Calculated properties

formula	symmetry	system	theory	remark	result	experiment
VMo2NbO8	P2/m, monoclinic	-	GGA-PBEsol	-	D(E) averaged from about 0.4 eV below to about 0.4 eV above E_F 0.560 states/eV per atom	-
LaMnCoP2	F222, orthorhombic	-	r²SCAN	-	D(E) averaged from about 0.4 eV below to about 0.4 eV above E_F 0.636 states/eV per atom	-
SnTe2	Pa-3	-	GGA-PBEsol	doubtful	D(E) averaged from about 0.4 eV below to about 0.4 eV above E_F 0.569 states/eV per atom	-
PuTl3	Pm-3m	+1.5% biaxial strain in the (111) plane	HSE	-	D(E) averaged from about 0.4 eV below to about 0.4 eV above E_F 0.629 states/eV per atom; maximum spin magnetic moment on a single atom 5.517 μB; strain-induced change in total energy -96.79 meV/atom; ⟨σ_∥⟩ (tension positive) 0.402 GPa	-
Pt2S2SeTe	P21/m	-	BEEF-vdW	-	D(E) averaged from about 0.4 eV below to about 0.4 eV above E_F 0.270 states/eV per atom	-
HfTiIr4Zn2	P4/mmm, tetragonal	P4/mmm ordering, 100% unlike pairs	rev-vdW-DF2	-	D(E) averaged from about 0.4 eV below to about 0.4 eV above E_F 0.248 states/eV per atom	-
BAlPSb	Pmm2, orthorhombic	-	GGA-PBEsol	-	D(E) averaged from about 0.4 eV below to about 0.4 eV above E_F 0.262 states/eV per atom; configurational energy (P-4m2 ordering taken as zero) 0.742 meV/atom	-
Ta2MnPd9	I4/mmm, tetragonal	-1.2% uniaxial strain parallel to [100]	r²SCAN	not the ground state	D(E) averaged from about 0.4 eV below to about 0.4 eV above E_F 0.482 states/eV per atom; degree of spin polarisation around E_F 6.96 %; maximum spin magnetic moment on a single atom 4.419 μB; strain-induced change in total energy 1.819 meV/atom; uniaxial stress σ (positive in tension) -3.274 GPa	-
PbSn2HgSe4	Imma	Imma order with 46% unlike pairs	r²SCAN	doubtful	D(E) averaged from about 0.4 eV below to about 0.4 eV above E_F 0.271 states/eV per atom	-
Sc3CoAg2	Cmmm, orthorhombic	(001) biaxial strain, ε_∥ = +2.4%, ε_⊥ = 0	r²SCAN+rVV10	-	D(E) averaged from about 0.4 eV below to about 0.4 eV above E_F 0.740 states/eV per atom; strain-induced change in total energy 13.84 meV/atom; ⟨σ_∥⟩ (tension positive) 4.869 GPa	-
Ca2FeO3Cl	P4/nmm	-1% biaxial strain in the (001) plane	GGA-PBEsol	-	D(E) averaged from about 0.4 eV below to about 0.4 eV above E_F 0.406 states/eV per atom; degree of spin polarisation around E_F -65.18 %; maximum spin magnetic moment on a single atom 3.225 μB; strain-induced change in total energy 2.068 meV/atom; ⟨σ_∥⟩ (tension positive) -1.461 GPa	Ca2FeO3Cl (P4/nmm): ordered moment = 3.89 μB (for Fe, at 4 K, by neutron diffraction, on a powder)
Ti5NbCu6	Immm, orthorhombic	in the unit cell of Ti5NbIr6	r²SCAN	-	D(E) averaged from about 0.4 eV below to about 0.4 eV above E_F 1.024 states/eV per atom	-
Mo6MnFeAl4C4	Cm, monoclinic	+2.4% uniaxial deformation along [010], cell otherwise fixed	r²SCAN	-	D(E) averaged from about 0.4 eV below to about 0.4 eV above E_F 0.471 states/eV per atom; degree of spin polarisation around E_F -17.16 %; maximum spin magnetic moment on a single atom 2.338 μB; strain-induced change in total energy 7.450 meV/atom; uniaxial stress σ (positive in tension) 7.487 GPa	-
URuB4	Cmmm	+2% uniaxial strain along [001]	DFT-LDA	-	D(E) averaged from about 0.4 eV below to about 0.4 eV above E_F 0.995 states/eV per atom	-
PdPt3Se8	R-3, rhombohedral	-	GFN1-xTB (tight binding)	-	D(E) averaged from about 0.4 eV below to about 0.4 eV above E_F 0.470 states/eV per atom	-
Sr2CaCoS6	P21/c, monoclinic	spin-unpolarized	GGA-PBEsol	-	D(E) averaged from about 0.4 eV below to about 0.4 eV above E_F 0.750 states/eV per atom	-
Mg3Cu2Zn2P4	P-3m1	-0.8% uniaxial strain along [11-20]	r²SCAN	-	D(E) averaged from about 0.4 eV below to about 0.4 eV above E_F 0.051 states/eV per atom; strain-induced change in total energy 0.428 meV/atom; uniaxial stress σ (positive in tension) -1.086 GPa	-
VSn4Te10	P-3m1, trigonal	-	BEEF-vdW	-	D(E) averaged from about 0.4 eV below to about 0.4 eV above E_F 0.764 states/eV per atom; degree of spin polarisation around E_F 21.21 %; maximum spin magnetic moment on a single atom 2.022 μB	-
In5AlN3Sb3	P3m1, trigonal	-	DFT-LDA	-	D(E) averaged from about 0.4 eV below to about 0.4 eV above E_F 0.319 states/eV per atom	-
Sn3Pt2Se10	P-3m1, trigonal	+1% biaxial strain parallel to (0001)	rev-vdW-DF2	-	D(E) averaged from about 0.4 eV below to about 0.4 eV above E_F 0.204 states/eV per atom; strain-induced change in total energy 1.820 meV/atom; ⟨σ_∥⟩ (tension positive) 1.228 GPa	-
VCoSi	Pnma, orthorhombic	+3.6% shear deformation between [100] and [010]	vdW-DF-cx	-	D(E) averaged from about 0.4 eV below to about 0.4 eV above E_F 0.736 states/eV per atom	-
C2H4Sb4	P21/c, monoclinic	(010) biaxial strain, ε_∥ = +2%, ε_⊥ = 0	r²SCAN+D3(BJ)	-	D(E) averaged from about 0.4 eV below to about 0.4 eV above E_F 0.144 states/eV per atom; strain-induced change in total energy 2.594 meV/atom; ⟨σ_∥⟩ (tension positive) 1.119 GPa	-
Zr3PdNi3P4	Pm, monoclinic	in the unit cell of Zr3PdNi3As4	SOGGA	-	D(E) averaged from about 0.4 eV below to about 0.4 eV above E_F 0.395 states/eV per atom	-
FeIr2Zn	P4/mmm, tetragonal	-	optB88-vdW	-	D(E) averaged from about 0.4 eV below to about 0.4 eV above E_F 0.873 states/eV per atom; maximum spin magnetic moment on a single atom 2.265 μB	-